{"formula": "normal spinel ZnV2O4", "case": "(311) facet", "xc": "r²SCAN", "surface energy per unit area [J/m^2]": 1.56}
{"formula": "tetragonal K2ZnGeTe4", "sg": "I-42m", "case": "(211) facet", "xc": "r²SCAN+rVV10", "surface energy per unit area [J/m^2]": 0.39}
{"formula": "orthorhombic Cd(NO3)(OH)·H2O", "sg": "Pbca", "xc": "HSE06+D3", "net spin moment [μ_B/atom]": 0.00}
{"formula": "trigonal CdS2O6F2", "sg": "P-3", "xc": "r²SCAN+rVV10", "B0 [GPa]": 19}
{"formula": "monoclinic GeP", "case": "Al at the Ge position (Al(Ge))", "xc": "a hydrogen-like model (on r²SCAN+rVV10's band mass)", "remark": "a hydrogen-like estimate", "acceptor ionisation energy (EA − EV) [eV]": 0.04, "depth of the defect's deepest level from the nearer band edge [eV]": 0.04}
{"formula": "monoclinic Hf2TiO6", "sg": "P21/c", "xc": "r²SCAN+rVV10", "net spin moment [μ_B/atom]": 0.00}
{"formula": "ScZr2N2", "sg": "Immm", "case": "(103) surface", "xc": "r²SCAN", "work function Φ [eV]": 2.90}
{"formula": "trigonal Sn2Sb2Te5", "sg": "P-3m1", "xc": "HSE", "HSE06 energy gap of a single layer in vacuum [eV]": 0.71}
{"formula": "tetragonal Mg2WPt9", "sg": "P4/mmm", "case": "(001) facet", "xc": "the study of adsorption in the RPA (on RPBE's orbitals and structures)", "energy of on-top H relative to its most favourable other adsorption site in the random phase approximation [eV]": -0.05}
{"formula": "cubic In16BAs15", "sg": "I-43m", "xc": "HSE", "calculated band-gap energy [eV]": 0.00}
{"formula": "rock salt InP", "sg": "Fm-3m", "xc": "r²SCAN", "mean atomic volume [Å^3/atom]": 20.7, "observed": "InP (F-43m): volume = 25.27 Å³/atom (diffraction)"}
{"formula": "KTlSrNb6Cl18", "sg": "R3", "xc": "HSE", "calculated minimum direct band gap [eV]": 1.66, "calculated E_gap with SO coupling [eV]": 1.56, "D_calc [g cm⁻³]": 3.72, "ΔE vs. competing phases [meV atom⁻¹]": 0}
{"formula": "SrCaN2", "sg": "C2/m", "case": "(31-1) surface", "xc": "r²SCAN", "ionization potential (IP) [eV]": 2.51}
{"formula": "Cu4Ge", "sg": "I4/m", "xc": "r²SCAN", "ΔHf [eV per atom]": 0.02}
{"formula": "tetragonal YIr2P", "sg": "I41/amd", "xc": "r²SCAN", "net spin moment [μ_B/atom]": 0.00}
{"formula": "Ag2MgSiTe4", "sg": "I-42m", "xc": "r²SCAN", "mean atomic volume [Å^3/atom]": 31.3}
{"formula": "orthorhombic Hf2SnSb3", "sg": "Pmn21", "case": "(001) facet", "xc": "r²SCAN+rVV10", "surface energy per unit area [J/m^2]": 1.25}
{"formula": "monoclinic ordered RhSn0.5Ge0.5", "sg": "P21", "xc": "r²SCAN", "mean atomic volume [Å^3/atom]": 15.9}
{"formula": "tetragonal GaSiO3", "sg": "I41/a", "xc": "HSE", "calculated band-gap energy [eV]": 4.41}
{"formula": "orthorhombic CaAg2Bi2", "sg": "Cmcm", "case": "(010) facet", "xc": "r²SCAN", "work function Φ [eV]": 4.16}
{"formula": "tetragonal CsTaN2", "sg": "I-42d", "xc": "HSE06+D3", "net spin moment [μ_B/atom]": 0.00}
{"formula": "tetragonal AgInTe2", "sg": "I-42d", "xc": "r²SCAN, under hydrostatic pressure", "bulk modulus under hydrostatic pressure [GPa]": 42}
{"formula": "baddeleyite-type HfO2", "xc": "r²SCAN+rVV10", "elongation of the Wulff shape": 1.03, "flatness of the equilibrium crystal habit": 1.12, "percentage area of the main crystallographic form in the equilibrium habit [%]": 45, "average surface energy γ_avg of the Wulff particle [J/m^2]": 1.65, "formation energy at a particle size of 5 nm [eV per atom]": -3.708, "sphericity of the equilibrium crystal shape": 0.901}
{"formula": "Rh2WO6", "sg": "P42/mnm", "xc": "GGA-PBEsol", "calculated band-gap energy [eV]": 0.00}